| Formula | Space group | System | Functional | Remark | Result | measured |
|---|---|---|---|---|---|---|
| H6AlO4Br | C2/c | Cl_Br defect, 1/4 substitution | r²SCAN | - | calculated largest energy gap near the Fermi level 5.551 eV; calculated HOMO-LUMO energy gap ΔEHL 5.551 eV | - |
| H4MnO2Br2 | C2/m | - | optB88-vdW | not the ground state | calculated largest energy gap near the Fermi level 1.502 eV; calculated HOMO-LUMO energy gap ΔEHL 1.502 eV | - |
| BiLiCs2 | Cmcm | - | evGW0@r2SCAN | - | calculated largest energy gap near the Fermi level 1.289 eV; calculated HOMO-LUMO energy gap ΔEHL 1.289 eV | - |
| WO3 | Pm-3m | - | HISS | - | calculated largest energy gap near the Fermi level 2.258 eV; calculated HOMO-LUMO energy gap ΔEHL 2.258 eV | WO3 (phase not stated): band gap = 2.7 eV (indirect, approximate) |
| Sn2Zn3O7 | Cmc21 | H_i[0] defect, 48-atom simulation cell | HSE | - | calculated largest energy gap near the Fermi level 2.749 eV; calculated HOMO-LUMO energy gap ΔEHL 0.000 eV | - |
| M-fergusonite lutetium orthoniobate | - | antimony substituting for lutetium, 25% Sb-doped | optB86b-vdW | - | calculated largest energy gap near the Fermi level 2.362 eV; calculated HOMO-LUMO energy gap ΔEHL 2.362 eV | - |
| Ga3B4P7 | I-4m2 | Al_B defect (site 1 of 2), dopant: Al, 12.5% | GGA-PBEsol | - | calculated largest energy gap near the Fermi level 0.238 eV; calculated HOMO-LUMO energy gap ΔEHL 0.238 eV | - |
| VAg3S3Se | R3m | - | TM | - | calculated largest energy gap near the Fermi level 0.817 eV; calculated HOMO-LUMO energy gap ΔEHL 0.817 eV | - |
| Sc4C3 | I-43d | Cd_Sc defect, 1/16 substitution | DFT-LDA | - | calculated largest energy gap near the Fermi level 0.377 eV; calculated HOMO-LUMO energy gap ΔEHL 0.000 eV | - |
| TiAgF6 | P-1 | neutral Ag interstitial, 32-atom cell | HSE | - | calculated largest energy gap near the Fermi level 2.654 eV; total magnetic moment per cell 3 μB; max. atomic spin moment ms 0.677 μB | - |
| ScAgH4Cr2O10 | P-1 | - | HSE | - | calculated largest energy gap near the Fermi level 3.387 eV; calculated HOMO-LUMO energy gap ΔEHL 3.387 eV | - |
| ordered PbS0.125Te0.875 | P-1 | Sn_Pb defect (site 2 of 4), 1/16 substitution | HISS | doubtful: the cells may differ in a second way, such as a distortion that only some of them made, so their differences needn't come from the stated change | calculated largest energy gap near the Fermi level 1.184 eV; calculated HOMO-LUMO energy gap ΔEHL 1.184 eV | - |
| K2B2Se7 | P-1 | V_K[0] defect, 44-atom simulation cell | HSE | - | calculated largest energy gap near the Fermi level 2.554 eV; calculated HOMO-LUMO energy gap ΔEHL 0.000 eV | - |
| ordered Cd0.5Zn0.5O | P-4m2 | - | r²SCAN | - | calculated largest energy gap near the Fermi level 0.371 eV; calculated HOMO-LUMO energy gap ΔEHL 0.371 eV | - |
| Pb8SSe3Te4 | R-3m | Cl_Se defect, 1/6 substitution | r²SCAN | - | calculated largest energy gap near the Fermi level 0.695 eV; calculated HOMO-LUMO energy gap ΔEHL 0.000 eV | - |
| SnSi4 | C2/c | As substituting for Si (site 2 of 4), 1 in 24 | HSE | - | calculated largest energy gap near the Fermi level 0.423 eV; calculated HOMO-LUMO energy gap ΔEHL 0.000 eV | - |
| ZnCd5Se6 | P3m1 | Se_i[0] defect, 36-atom simulation cell | OFR2 | - | calculated largest energy gap near the Fermi level 0.532 eV; calculated HOMO-LUMO energy gap ΔEHL 0.532 eV | - |
| CdKFCl2 | P21/m | - | HSE | - | calculated largest energy gap near the Fermi level 5.359 eV; calculated HOMO-LUMO energy gap ΔEHL 5.359 eV | - |
| SnZrHf2Se8 | P3m1 | S_Se defect (site 2 of 8), 1/24 substitution | HSE06+D3(BJ) | - | calculated largest energy gap near the Fermi level 1.077 eV; calculated HOMO-LUMO energy gap ΔEHL 1.077 eV | - |
| baddeleyite (ZrO2) | - | Ce_Zr defect, 1/8 substitution | SG4 | - | calculated largest energy gap near the Fermi level 2.087 eV; calculated HOMO-LUMO energy gap ΔEHL 2.087 eV | undoped ZrO2 (P21/c): band gap = 5.5 eV |
| Cs2SeF2Cl4 | I4/mmm | - | r²SCAN | - | calculated largest energy gap near the Fermi level 2.780 eV; calculated HOMO-LUMO energy gap ΔEHL 2.780 eV | - |
| MnCuCs2Cl6 | I4/mmm | - | r2SCAN+rVV10 | - | calculated largest energy gap near the Fermi level 1.685 eV; calculated HOMO-LUMO energy gap ΔEHL 0.000 eV | - |
| SbAs3Te6 | P21/m | P_As defect (site 1 of 3), 1/12 substitution | HSE06+D3(BJ) | - | calculated largest energy gap near the Fermi level 0.628 eV; calculated HOMO-LUMO energy gap ΔEHL 0.628 eV | - |
| GaB4P4Sb | I-4 | C substituting for P, 1 in 16 | HSE | - | calculated largest energy gap near the Fermi level 1.471 eV; calculated HOMO-LUMO energy gap ΔEHL 0.000 eV | - |
| AgLiCl2 | I-42d | - | r2SCAN50 | - | calculated largest energy gap near the Fermi level 7.162 eV; calculated HOMO-LUMO energy gap ΔEHL 7.162 eV | - |
| BaLiBO3 | P21/c | Ga_B defect, 1/8 substitution | HSE | - | calculated largest energy gap near the Fermi level 5.975 eV; calculated HOMO-LUMO energy gap ΔEHL 5.975 eV | - |
| BaAs2O6 | C2/c | - | mBEEF | - | calculated largest energy gap near the Fermi level 3.723 eV; calculated HOMO-LUMO energy gap ΔEHL 3.723 eV | - |
| orthorhombic SnCd2O4 | - | Br_O defect (4-fold site), 1/16 substitution | HSE | - | calculated largest energy gap near the Fermi level 1.526 eV; calculated HOMO-LUMO energy gap ΔEHL 0.000 eV | - |
| Bi2O2Se | I4/mmm | Ru substituting for Bi, 6.25% Ru | HSE | doubtful: the run may have ended in a false, metastable or unconverged electronic or spin state | calculated largest energy gap near the Fermi level 0.787 eV; calculated HOMO-LUMO energy gap ΔEHL 0.099 eV; total magnetic moment per cell 3 μB; max. atomic spin moment ms 2.914 μB | - |
| B-V2O5 | C2/c | Pb substituting for V, 1 in 8 | r²SCAN | - | calculated largest energy gap near the Fermi level 1.976 eV; calculated HOMO-LUMO energy gap ΔEHL 0.000 eV | V2O5 (phase not stated): optical gap = 2.2 eV (undoped) |
| TaLaBa2O6 | R-3 | Pb_Ta defect, 1/4 substitution | MS-PBEl | - | calculated largest energy gap near the Fermi level 2.680 eV; calculated HOMO-LUMO energy gap ΔEHL 0.000 eV | - |
| AgP2BiS6 | P-1 | Zr_Bi defect, 1/4 substitution | r²SCAN | - | calculated largest energy gap near the Fermi level 1.098 eV; calculated HOMO-LUMO energy gap ΔEHL 0.424 eV | undoped AgP2BiS6 (P-1): band gap = 1.7 eV (powder, 295 K, diffuse reflectance) |